Simulation summary

We ran DFT-HSE06 on LiBaSF (P4/nmm) and found that its calculated band gap is 4.62 eV.
When CeCu6O8Cl (Fm-3m) is calculated with DFT-HSE06, the calculated band gap is 0.00 eV.
We ran DFT-r2SCAN on kagome FeSn (P6/mmm) and found that its calculated band gap is 0.00 eV. Experimentally, it has a band gap of 0 eV (metallic, no gap).
We ran DFT-HSE06 on Li2SrSnSe4 (I-42m) and found that its calculated band gap is 2.61 eV.
When Sb2OS2 (Cmc21) is calculated with DFT-HSE06, the calculated band gap is 1.07 eV.
When Tl2Cr2VSe6 (C2/m) is calculated with DFT-HSE06, the calculated band gap is 0.00 eV.
When Zr2V4Al3N3 (C2/c) is calculated with DFT-r2SCAN, the calculated band gap is 0.00 eV.
When Li2CdSnS4 (Pmn21) is calculated with DFT-HSE06, the calculated band gap is 3.07 eV. In the lab, it shows an optical gap of 3.26 eV (diffuse-reflectance spectroscopy).